Computed values

## Ga3P2As [Imm2]
r2SCAN+D3(BJ) results
volume per atom: 21.0 Å³ per atom

## Suzuki-type Na6MnCl8
MACE-MPA-0 (machine-learned potential) results
volume per atom: 24.4 Å³ per atom
experiment: volume = 23.59 Å³/atom (diffraction)

## SnGe4SiN8 [Pm]
MACE-MPA-0+D3(BJ) (machine-learned potential) results
volume per atom: 12.8 Å³ per atom

## AlNi [R-3m], (0001) biaxial strain, ε = +4.5%
DFT-r2SCAN results
volume per atom: 13.0 Å³ per atom
experiment: unstrained AlNi (Pm-3m): volume = 11.96 Å³/atom (diffraction)

## SiSb [P63/mmc]
DFT-PBE results
volume per atom: 27.0 Å³ per atom

## Pb2HfSnO6 [P4/mmm]
r2SCAN+rVV10 results
volume per atom: 13.7 Å³ per atom

## α-cristobalite SiO2 [P41212]
revPBE+D3 results
volume per atom: 12.6 Å³ per atom
experiment: volume = 14.36 Å³/atom (301 K, diffraction)

## ClF3 [Cmc2_1]
PBEsol+D3(BJ) results
volume per atom: 15.1 Å³ per atom
experiment: ClF3 (P21/c): volume = 16.09 Å³/atom (diffraction)

## CoNiSe2 [P-3m1], under 2.5 GPa pressure
DFT-PBEsol results
volume per atom: 14.1 Å³ per atom

## Sr2TiSnO6 [I4/m]
MACE-MPA-0 (machine-learned potential) results
volume per atom: 12.9 Å³ per atom

## In5Al2N7 [C2], (001) biaxial strain, ε = +0.8%
GFN1-xTB (tight binding) results
volume per atom: 15.9 Å³ per atom

## Mg3Hg3S5Se [P3m1]
PBEsol+U results
volume per atom: 24.6 Å³ per atom

## CaCu5-type LaCo5, (0001) biaxial strain, ε = -1%
DFT-PBE results
volume per atom: 14.3 Å³ per atom
experiment: unstrained LaCo5 (P6/mmm): volume = 14.96 Å³/atom (diffraction)

## Co2PdNi2 [R-3m]
DFT-r2SCAN results
volume per atom: 11.7 Å³ per atom

## tetragonal HfO2, (001) biaxial strain, ε = -1%
DFT-PBE results
volume per atom: 11.0 Å³ per atom
experiment: unstrained HfO2 (P21/c): volume = 11.53 Å³/atom (diffraction)

## CuZnSn2O6 [R3]
DFT-PBE results
volume per atom: 11.8 Å³ per atom

## Na3ScCl6 [P21/c], -2.4% biaxial strain in the (001) plane
PET-OMAD-S (machine-learned potential) results
volume per atom: 22.7 Å³ per atom

## beta-BeO
DFT-PBE results
volume per atom: 7.3 Å³ per atom
experiment: volume = 6.97 Å³/atom (diffraction)

## SiSn [C2/c]
PET-OMAD-S (machine-learned potential) results
volume per atom: 24.2 Å³ per atom

## trigonal Te [P3121], +1.5% uniaxial strain along [11-20]
DFT (LDA) results
volume per atom: 32.3 Å³ per atom
experiment: unstrained Te (P3121): volume = 33.99 Å³/atom (diffraction)

## rock-salt ScAs [Fm-3m], +1% biaxial strain in the (001) plane
PET-OMat-S (machine-learned potential) results
volume per atom: 21.0 Å³ per atom
experiment: unstrained ScAs (Fm-3m): volume = 20.39 Å³/atom (diffraction)

## InGaAl2O6 [R3], [11-20] axis strained uniaxially by +1.5%
DFT-PBE results
volume per atom: 10.1 Å³ per atom

## SnGe [Imm2], -2% uniaxial strain along [010]
DFT-PBEsol results
volume per atom: 28.3 Å³ per atom

## InGaAs2 [P3m1]
PET-OMAD-S (machine-learned potential) results
volume per atom: 25.5 Å³ per atom